First-principles data

compound  space group  system  functional  volume [Å³/atom]  lab value
AuCNb2  No. 166  -  r²SCAN  15.0  -
VS2  P-62c  -  r²SCAN+rVV10  18.3  -
Hf11N10Sn2  No. 187  -  r²SCAN  13.1  -
caesium oxide  No. 227  -  r²SCAN+rVV10  32.0  Cs2O (R-3m): volume = 33.10 Å³/atom (diffraction)
PbSn2Te4  No. 160  -  r²SCAN+rVV10  32.7  -
ordered Cs0.5Li0.5Sn  No. 194  -  r²SCAN+rVV10  37.2  -
Ca4Co3NiO24Si8  No. 1  -  r²SCAN+U  11.1  -
Pr8CoV3O16(AsO4)4  I-42m  -  r²SCAN  14.7  -
Bi35CdIn35O  No. 6  without spin polarization  r²SCAN+rVV10  30.3  -
ZnGeMoO6  Pbcn  -  HSE  10.3  -
In2Lu4Se7  No. 11  -  r²SCAN+rVV10  26.5  -
Al4CuGa3N24V6Zn10  No. 1  -  r²SCAN  11.2  -